First-principles data

Sn<sub>6</sub>S<sub>5</sub>Se (Amm2, No. 38) / PBEsol (remark: doubtful: it includes the strain energy of another functional's geometry) / E<sub>f</sub> -0.5 eV atom⁻¹
4H-gallium selenide, +3% equibiaxial strain in (0001) / PBE+D3(BJ) / E(ε) − E(0) 13.60 meV atom⁻¹ / average in-plane stress (tensile positive) 2.939 GPa
demicheleite-(Br) (bismuth sulfobromide), -2% equibiaxial strain in (010) / PBE+D3(BJ) (remark: doubtful) / hole effective mass m<sub>h</sub>* harmonically averaged over directions 0.865 m_e
PtHfSe<sub>4</sub>, nanosheet / SCAN / IP 5.5 eV
GeBi<sub>2</sub>Te<sub>4</sub>, nanosheet / PBE / IP 5.1 eV
GaBNP (R3m, No. 160), at the lattice parameters of AlBNP / PBE+D3(BJ) / lowest zone-centre optic mode frequency (negative when imaginary) 171.2 cm⁻¹
Nb<sub>2</sub>Cr<sub>2</sub>MgO<sub>9</sub> (Cmc2<sub>1</sub>, No. 36) / PBE+U / max. atomic spin moment m<sub>s</sub> 2.960 μ_B
Co<sub>4</sub>NbTi (R-3m, No. 166) / r2SCAN / average DOS within approximately ±0.4 eV of the Fermi level 1.328 states/eV per atom
SrH4O3 (Pmc21) / GLLB-SC (remark: doubtful) / hole effective mass m<sub>h</sub>* harmonically averaged over directions 3.651 m_e
rock-salt BaSe (Fm-3m) / HSE06@PBE / calculated E<sub>g</sub>^dir 2.908 eV [measured: smallest direct gap 3.66 eV (NaCl type, single crystal, 2 K, direct gap at X point)]
NbSbBr (P3m1, No. 156), -1% equibiaxial strain in (0001) / WC / average DOS within approximately ±0.2 eV of the Fermi level 0.596 states/eV per atom / average electron speed at the Fermi level 3.915 10⁵ m/s
CaSrF<sub>4</sub> (R-3m, No. 166), +3% biaxial strain in (0001), no Poisson relaxation / GW (G₀W₀@PBE) / calculated bandgap 9.9 eV
wurtzite gallium nitride / SCAN / calculated bandgap 2.2 eV [measured: band gap 3.4 eV (wurtzite, optical)]
Cd3S2Se (P3m1), -3% biaxial strain in the (10-10) plane, other dimensions held / PBEsol / average nearest-neighbor distance 2.488 angstrom / shortest S–neighbor distance in the first coordination shell 2.469 angstrom / longest S–X distance (X = first-shell neighbor) 2.486 angstrom
L12 AuCu<sub>3</sub> (Pm-3m, No. 221) / EAM (force field) / polycrystalline shear modulus in the Voigt-Reuss-Hill approximation 24.35 GPa / E<sub>Hill</sub> 67.80 GPa / elastic stiffness coefficient c<sub>11</sub> 116.3 GPa / elastic stiffness coefficient c<sub>12</sub> 98.69 GPa / elastic stiffness coefficient c<sub>44</sub> 46.64 GPa / Poisson's ratio (Voigt–Reuss–Hill average) 0.392 [measured: C11 187 GPa (L1_2, single crystal, 298 K), C12 135 GPa (L1_2, single crystal, 298 K), C44 68 GPa (L1_2, single crystal, 298 K); AuCu3 (fcc, Fm-3m): Young's modulus 114.74 GPa (polycrystal)]
HfZrGeSiS8 (I-4) / PBE (remark: doubtful: the gap is so narrow that the bands may be inverted) / CBM effective mass 0.32 m_e
GaInSSe, nanosheet, under an in-plane biaxial strain of -0.75% / HSE06@PBE / calculated E<sub>g</sub>^dir 2.201 eV
Sn<sub>2</sub>NP (R-3m, No. 166) / PET-OMat-S (machine-learned potential) / elastic stiffness coefficient c<sub>44</sub> 47.17 GPa / Poisson's ratio (Voigt–Reuss–Hill average) 0.306 / polycrystalline longitudinal sound velocity 4.745 km/s / polycrystalline shear wave velocity 2.511 km/s / Debye temperature Θ<sub>D</sub> from the average sound velocity 319.2 K
WSiO4 (F-43m) / MACE-MPA-0 (machine-learned potential) (remark: without LO-TO splitting) / highest phonon wavenumber at q = 0 (without LO–TO splitting) 1014 cm⁻¹
MgSnO<sub>2</sub> (P2<sub>1</sub>/m, No. 11) / PBE+D3(BJ) (remark: doubtful) / hole effective mass m<sub>h</sub>* harmonically averaged over directions 1.171 m_e
Cr<sub>2</sub>PAs (Pmn2<sub>1</sub>, No. 31), under uniaxial strain of +2% in the [010] direction / MACE-MPA-0 (machine-learned potential) / volume per atom 14 A^3/atom
GaBP<sub>2</sub> (P-4m2, No. 115) / optB88-vdW / hole effective mass m<sub>h</sub>* harmonically averaged over directions 0.247 m_e
Mg<sub>5</sub>Se<sub>2</sub>Te<sub>3</sub> (R3m, No. 160) / PBE / CBM effective mass 0.19 m_e
TiW<sub>2</sub>ZrSi<sub>4</sub> (Pmm2, No. 25) / SevenNet-0 (machine-learned potential) / polycrystalline shear modulus in the Voigt-Reuss-Hill approximation 46.45 GPa / E<sub>Hill</sub> 128.2 GPa / Poisson's ratio (Voigt–Reuss–Hill average) 0.380 / polycrystalline longitudinal sound velocity 5.427 km/s / polycrystalline shear wave velocity 2.387 km/s / Debye temperature Θ<sub>D</sub> from the average sound velocity 320.0 K
BaSrZr2O6 (Amm2) / LDA (remark: doubtful: it includes the strain energy of another functional's geometry) / total-energy difference E − E_Fm-3m -3.87 meV atom⁻¹
Ti<sub>2</sub>ZrPb<sub>3</sub>O<sub>9</sub> (P4mm, No. 99) / PBEsol / E<sub>f</sub> -2.5 eV atom⁻¹
Al<sub>3</sub>PAs<sub>2</sub> (I-4m2, No. 119) / PET-OMat-S (machine-learned potential) / volume per atom 23 A^3/atom
CrNbVN3 (P-6) / PBE / lattice parameter a 4.994 angstrom / lattice parameter c 2.806 angstrom / volumetric mass density 6.519 g cm⁻³ / average nearest-neighbor distance 1.949 angstrom
SnAgPd<sub>3</sub> (R3m, No. 160) / SCAN (remark: doubtful: it includes the strain energy of another functional's geometry) / E<sub>f</sub> 0.1 eV atom⁻¹
TaSi<sub>2</sub>CGe<sub>2</sub> (P3m1, No. 156), at 12 GPa / WC (remark: doubtful: the cells may differ in a second way, such as a distortion that only some of them made, so their differences needn't come from the stated change) / average DOS within approximately ±0.2 eV of the Fermi level 0.308 states/eV per atom
zinc-blende mercury sulfide, at the lattice parameters of CdS / optB88-vdW / polycrystalline longitudinal sound velocity 3.210 km/s / polycrystalline shear wave velocity 1.162 km/s / Debye temperature Θ<sub>D</sub> from the average sound velocity 132.3 K [measured: unstrained HgS (cinnabar, P3121): longitudinal speed of sound 2.4 km/s, transverse speed of sound 1.27 km/s; unstrained HgS (phase not stated): Debye temperature 152 K (calorimetric, extrapolated to 0 K)]
Mo<sub>2</sub>W (Fmmm, No. 69), under uniaxial strain of -2% in the [001] direction / LDA / calculated bandgap 0.0 eV